1. Ca2ErCu3 (space group P3m1): r2SCAN meta-GGA volume per atom 25.4 A^3/atom
2. CuPdPt (space group P-3m1, trigonal): r2SCAN meta-GGA (remark: the magnetic order is undecided) largest local moment 0.16 μB, μ_0M_s 0.07 T, magnitude of the spin polarization at the Fermi level 0.0 %, E(lowest non-FM order) − E(FM) 2 meV per magnetic atom
3. yttrium fluoride (space group P6_3/m, hexagonal), (10-10)-oriented surface: r2SCAN meta-GGA E_surf 0.50 J/m^2
4. H2N–Si(NH)–Si–NH2 dimers at +1% strain: GGA-PBE combined strain and steric hindrance energy 0.99 eV per dimer, ionisation energy I 3.28 eV
5. Cl4Li2Mg (space group Fd-3m, cubic): a hybrid's calculation of manganese's light (HSE06 ΔSCF on r2SCAN+U's structure, scaled to measurement) Eem(Mn²⁺) 2.39 eV
6. Al-doped 4H-SiC (10^18.95 cm⁻³) grown at 1900 °C with an anion share of 1: r2SCAN log10 hole carrier concentration (cm-3) 18.21, log₁₀(compensating charge density/cm⁻³) 12.83, dopant chemical potential relative to saturation -1.18 eV
7. Zr3Nb2Si3B (space group P63/mcm): r2SCAN meta-GGA volume per atom 16.3 A^3/atom
8. Cd2Hf3Rh4 (space group I4/mmm, tetragonal): r2SCAN+rVV10 volume per atom 17.2 A^3/atom
9. FeLiO4Sn (space group Imma, orthorhombic), point defect Vac_O^0, O-rich: r2SCAN+U ΔEf 4.44 eV
10. titanium tritelluride (space group P2_1/m, monoclinic): rev-vdW-DF2 net magnetization 0.00 μB/atom
11. InNiY (space group P-62m, hexagonal), point defect H_i: BEEF-vdW binding energy Eb of one inserted H atom 0.64 eV, ΔV_rel(H_i) 2.2 Å3, net cell magnetic moment change ΔM for one added H atom 0.00 μB
12. Cl6Cs2Th (space group Fm-3m, cubic): r2SCAN+rVV10 mass density 3.94 g cm⁻³, formation energy with respect to competing phases 17 meV/atom, cohesive energy of the solid 4.29 eV per atom
13. lithium phosphide (space group Fm-3m, cubic), compare: structure: GGA-PBE DFT-PBE atomic volume 13.07 A^3/atom, GGA-PBE formation energy E_form -0.688 eV per atom; vs lab value: Li3P (P63/mmc): volume = 14.63 Å³/atom (167 K, diffraction)
14. C4Hf3W (space group Cmmm, orthorhombic): r2SCAN meta-GGA formation energy per atom -0.80 eV per atom
15. InP/GaIn3As4 heterostructure with a cation-first interface and +0% strain in GaIn3As4: PBE (remark: positive if it keeps its carrier in the second material) VBM offset 0.260 eV, conduction band edge discontinuity at the interface 0.496 eV
16. SmScO3 (space group R-3c): r2SCAN meta-GGA mass density 6.34 g cm⁻³, formation energy with respect to competing phases 66 meV/atom
17. CsBa2Br3Cl2 (space group P21/c): r2SCAN+rVV10 net magnetization 0.00 μB/atom
18. threefold N in HfO2, 6 nm on 1.28 nm of SiO2: HSE06 trap levels in a multiphonon trap-assisted tunnelling and Tsu-Esaki device model log10 of the gate leakage current density in A/cm² -6.27
19. GeHfS (space group P4/nmm, tetragonal): r2SCAN+rVV10 volume per atom 17.2 A^3/atom; vs lab value: volume = 17.25 Å³/atom (diffraction)
20. ZnSe with 40% ZnS, doped with 10^16 cm⁻³ Na and 10^16 cm⁻³ Be, grown at 875 °C with anion share 0.9: r2SCAN log10 hole carrier concentration (cm-3) 16.93, thermal ionisation energy of the acceptor 0.105 eV, dopant chemical potential relative to saturation -0.739 eV
21. YAl2Ge2 (space group P-3m1): r2SCAN meta-GGA net magnetization 0.00 μB/atom
22. AlSbZr (space group P4/nmm, tetragonal): r2SCAN+rVV10 mass density 6.07 g cm⁻³, formation energy with respect to competing phases 188 meV/atom, cohesive energy of the solid 4.63 eV per atom, Fermi-level density of states 0.59 per eV per atom
23. yttrium thiophosphate (space group P-1, triclinic), (0 1 -1)-oriented surface: r2SCAN+rVV10 E_surf 0.26 J/m^2
24. NbRh3 (space group Pm-3m), (111) surface: r2SCAN+rVV10 E_surf 2.91 J/m^2